Computed values

Q: What does SevenNet-0 (machine-learned potential) give for rhombohedral Ga₂O₃ (space group R3̄) (using the Al₂O₃ cell parameters)?
A: The isotropic shear modulus μ (Hill approximation) is 100.5 GPa, the Young's modulus (Voigt–Reuss–Hill average) is 270.3 GPa, the elastic modulus C11 is 506.1 GPa, the elastic modulus C12 is 273.5 GPa, the elastic modulus C13 is 188.4 GPa and the elastic modulus C33 is 361.4 GPa.
Measurements on unstrained Ga2O3 (β, C2/m) find a shear modulus of 88 GPa (Voigt average from measured single-crystal stiffnesses) and a Young's modulus of 228 GPa (Voigt average from measured single-crystal stiffnesses).

Task: estimate the rSCAN result for tetragonal PbSn (space group I4̄m2) (remark: doubtful: it includes the strain energy of another functional's geometry).
Answer: enthalpy of formation 0.14 eV atom⁻¹

Task: estimate the PBEsol result for W4N3 (space group I4/mmm).
Answer: atomic volume 10.9 A^3/atom

Q: What does PBEsol give for orthorhombic Rb₂S (space group Pnma)?
A: The static dielectric constant is 9.5.

Task: estimate the r2SCAN+rVV10 result for 1T-HfSe2 (space group P-3m1).
Answer: lowest optical-branch frequency at the BZ center (negative for an imaginary mode) 106.1 1/cm

Task: estimate the PBEsol result for rhombohedral InAlP₂ (space group R3m) (using the GaAlP₂ cell parameters).
Answer: lowest optical-branch frequency at the BZ center (negative for an imaginary mode) 47.98 1/cm

Task: estimate the PBEsol result for tetragonal Ge₄Sn (space group I4̄m2) (remark: without LO-TO splitting).
Answer: top zone-centre optical mode 262 1/cm

Q: What does r2SCAN give for rhombohedral LiSr₃VO₆ (space group R3̄c)?
A: The highest spin moment of any atom is 0.000 Bohr magnetons.

Task: estimate the revPBE result for cubic Mn₃AlC (space group Pm3̄m) (-1.6% strain applied along the [110] axis).
Answer: magnetic moment 0.78 μ_B/atom
When unstrained Mn3AlC (Pm-3m) is measured, the saturation moment per atom is 0.726 μB (powder, 77 K, Faraday balance).

Q: What does PBEsol give for rhombohedral Rb₄CrPtF₁₂ (space group R3̄m) (using the K₄CrPtF₁₂ cell parameters)?
A: The magnetic moment is 0.11 μ_B/atom.

Q: What does r2SCAN+SOC give for cubic Ti₃AlSi (space group Pm3̄m) (remark: doubtful: it includes the strain energy of another functional's geometry)?
A: The enthalpy of formation is 0.12 eV atom⁻¹.

Q: What does PET-MAD-S 1.6 (machine-learned potential) give for B1 HfC?
A: The isotropic shear modulus μ (Hill approximation) is 176.5 GPa, the Young's modulus (Voigt–Reuss–Hill average) is 417.7 GPa, the elastic modulus C11 is 494.1 GPa, the elastic modulus C12 is 82.85 GPa, the elastic modulus C44 is 159.3 GPa and the isotropic Poisson ratio (VRH) is 0.183.
Experiment gives HfC (Fm-3m) a shear modulus of 179 GPa (rock salt), a Young's modulus of 430 GPa, a C11 of 500 GPa (B1 NaCl, 298 K), a C12 of 114 GPa (B1 NaCl, 298 K), a C44 of 180 GPa and a Poisson's ratio of 0.18 (298 K).

Q: What does r2SCAN give for orthorhombic Ag₆ZnSn (space group Pmm2)?
A: The electronic density of states near the Fermi level (within about 0.2 eV) is 0.322 states/eV per atom.

Q: What does PBE give for monoclinic TiSnPt₂S₈ (space group C2/m)?
A: The unit-cell parameter a is 11.87 angstrom, the lattice parameter b is 7.211 angstrom, the lattice constant c is 7.235 angstrom, the mass per unit volume is 5.211 g/cm^3, the average distance from each atom to its closest neighbor is 2.428 angstrom and the cell angle beta (conventional cell) is 123.2 °.

Q: What does PBE give for rhombohedral AgCu₃O₂ (space group R3̄m)?
A: The calculated Eg^dir is 0.733 eV.

Q: What does PBE+SOC give for cubic perovskite BaMoO3 (space group Pm-3m)?
A: The electronic density of states near the Fermi level (within about 0.2 eV) is 0.374 states/eV per atom.